DFT-r2SCAN predicts that hexagonal MgPd2Zr (No. 194) has a calculated bandgap energy of 0.0 eV. BLYP gives orthorhombic Mn7S3Te4 (No. 44) (remark: not the ground state) a calculated bandgap energy of 0.0 eV. When O2Zr (Fm-3m) is measured, the band gap is 5.8 eV (cubic fluorite, indirect). DFT-HSE06 predicts that c-O2Zr has a calculated bandgap energy of 5.0 eV. DFT-HSE06 gives KRbRuSe2Cl4 (I-4m2) a calculated bandgap energy of 0.8 eV. DFT-PBEsol gives tetragonal Cu3Pt2Rh (No. 123) a calculated bandgap energy of 0.0 eV. DFT-PBEsol predicts that Cr2FeAl (Pmmm) (remark: doubtful) has a calculated bandgap energy of 0.0 eV. HSE03 gives monoclinic Br3Mg3P (No. 6) a calculated bandgap energy of 2.6 eV. DFT-HSE06 predicts that Hf2Ti2C3 (I4/mmm) has a calculated bandgap energy of 0.0 eV. GW (G₀W₀@HSE06) gives trigonal Al5As5GaSb (No. 156) (biaxial ε∥ = -1.5%, (0001) plane) a calculated bandgap energy of 1.3 eV. DFT-HSE06 predicts that trigonal SSeTe2Ti2 (No. 156) (biaxial ε∥ = -3.6%, (0001) plane) has a calculated bandgap energy of 0.0 eV. As measured, NO2SrTa (perovskite, I4/mcm) has an optical gap of 2.1 eV (powder, from absorption onset wavelength, diffuse reflectance). r2SCAN+D3(BJ)-ATM predicts that tetragonal NO2SrTa (No. 99) has a calculated bandgap energy of 1.6 eV. DFT-HSE06 gives orthorhombic Al2GaN4Sc (No. 65) (under 12 GPa) a calculated bandgap energy of 3.5 eV. BEEF-vdW predicts that triclinic GeI2SiTe2 (No. 2) has a calculated bandgap energy of 0.7 eV. DFT-HSE06 gives rhombohedral Pb4Se2SnTe3 (No. 160) (biaxial ε∥ = -3%, (0001) plane) (remark: doubtful: the gap is so narrow that the bands may be crossed or inverted) a calculated bandgap energy of 0.1 eV. SG4 predicts that trigonal GaIn2Sb3 (No. 156) has a calculated bandgap energy of 0.0 eV. HISS predicts that rhombohedral GeMgO6Sc2 (No. 146) (fixed MgSc2SnO6 cell) has a calculated bandgap energy of 6.5 eV. evGW0@r2SCAN predicts that trigonal Cd4Pb2Se5Te (No. 156) (under 0.5 GPa) has a calculated bandgap energy of 1.2 eV. r2SCAN+D4 gives rhombohedral Ag3KNa2PSb (No. 160) a calculated bandgap energy of 0.7 eV. r2SCAN+SOC gives WMoRuPt (Ama2) (on the lattice of NbMoRuPt) a calculated bandgap energy of 0.0 eV. Measurements on Si0.5Ge0.5 (alloy, amorphous) find an optical gap of 1.45 eV (film, hydrogenated a-Si,Ge:H, about 50 at.% Ge, glow discharge, Tauc plot). DFT-r2SCAN gives orthorhombic GeSi (No. 38) ([100]–[001] shear strain: +1.5%) a calculated bandgap energy of 0.6 eV. GW (G₀W₀@r2SCAN) predicts that YScAl2N4 (P2/m) (+3.6% biaxial strain in the (001) plane) (remark: doubtful: the result may have an error that comes from the set-up or the analysis) has a calculated bandgap energy of 1.6 eV. In the lab, unstrained MgTe4Zn3 (alloy, F-43m) shows a band gap of 2.4 eV (UV-vis-NIR transmittance). DFT-HSE06 gives cubic MgTe4Zn3 (No. 215) (biaxial ε∥ = -3%, (110) plane) a calculated bandgap energy of 2.2 eV. vdW-DF3-opt2 gives rhombohedral HfPt2Se6 (No. 148) (fixed HfPt2S6 cell) a calculated bandgap energy of 0.2 eV. r2SCAN+D3(BJ)-ATM predicts that trigonal Al2O6W (No. 162) (-3.6% biaxial strain parallel to (0001), zero out-of-plane strain) has a calculated bandgap energy of 3.2 eV. DFT-HSE06 predicts that Cs4KCuO2Te (P4/mmm) (on the lattice of Cs4KCuO2Se) has a calculated bandgap energy of 2.1 eV. DFT-HSE06 gives tetragonal AgCrHf (No. 129) a calculated bandgap energy of 0.0 eV. DD-RSH-CAM gives orthorhombic AgLuS3Sr (No. 63) a calculated bandgap energy of 3.2 eV. rVV10 gives NbTe2Br2 (P-1) a calculated bandgap energy of 0.3 eV. HSE06+D3(BJ) predicts that trigonal Ga6SSe5 (No. 156) (under 3 GPa) has a calculated bandgap energy of 1.5 eV. DD-r2SCANH predicts that β-O7Si2Y2 has a calculated bandgap energy of 8.3 eV. HSE12 gives CuMoO4-III (biaxial ε∥ = -1.5%, (010) plane) (remark: not the ground state) a calculated bandgap energy of 3.5 eV. DFT-HSE06 predicts that Sc2InO (R-3m) has a calculated bandgap energy of 0.0 eV.